Computed values

## NaLaPI [#123]
DFT-PBE results
average volume per atom: 30.4 Å³ per atom

## NaY2Zn8In [#25]
PET-MAD-S 1.6 (machine-learned potential) results
average volume per atom: 18.6 Å³ per atom

## InGaSe2 [#23]
DFT (r2SCAN) results
average volume per atom: 26.1 Å³ per atom

## Pb2SSe [#129]
r2SCAN+rVV10 results
average volume per atom: 27.6 Å³ per atom

## InGa3Te4 [#156], under uniaxial strain of +1.5% in the [1-100] direction
PBE+D3(BJ) results
average volume per atom: 31.3 Å³ per atom

## InGaAs2 [#156], under biaxial strain of +0.8% in the (0001) plane
DFT-PBEsol results
average volume per atom: 25.7 Å³ per atom

## Ca3VO4 [#221]
RPBE+U results
average volume per atom: 13.7 Å³ per atom

## WMo3 [C2/m], Immm order
EAM (force field) results
average volume per atom: 15.8 Å³ per atom

## GeGaInTe4 [#119]
DFT-PBEsol results
average volume per atom: 28.2 Å³ per atom

## beta1-Cu3Al
DFT (r2SCAN) results
average volume per atom: 12.1 Å³ per atom

## VNbO4 [#47], under biaxial strain of +1% in the (001) plane
SevenNet-l3i5 (machine-learned potential) results
average volume per atom: 11.8 Å³ per atom

## CsCl-type FeCo
DFT-PBEsol results
average volume per atom: 11.1 Å³ per atom
experimental value: volume 11.66 Å³/atom (diffraction)